According to DFT-r2SCAN, Pb3O4 (Pbam) (remark: without LO-TO splitting) has a highest phonon wavenumber at q = 0 (without LO–TO splitting) of 516 cm-1. In the lab, Pb3O4 (minium, P42/mbc) shows a highest zone-centre phonon of 548 cm⁻¹ (powder, 295 K, micro-Raman).
At the DFT-PBEsol level, TiSiC₂ (P6₃mc, no. 186) (remark: without LO-TO splitting) shows a highest phonon wavenumber at q = 0 (without LO–TO splitting) of 790 cm-1.
According to DFT-HSE06, hexagonal FeGe (P6/mmm) (remark: without LO-TO splitting) has a highest phonon wavenumber at q = 0 (without LO–TO splitting) of 305 cm-1. Experimentally, FeGe (cubic B20, P213) has a highest zone-centre phonon of 290 cm⁻¹ (single crystal, far-infrared reflectivity).
According to DFT-r2SCAN, Y₂ZrO₅ (Cmc2₁, no. 36) (in the Bi₂ZrO₅ lattice) (remark: without LO-TO splitting) has a highest phonon wavenumber at q = 0 (without LO–TO splitting) of 825 cm-1.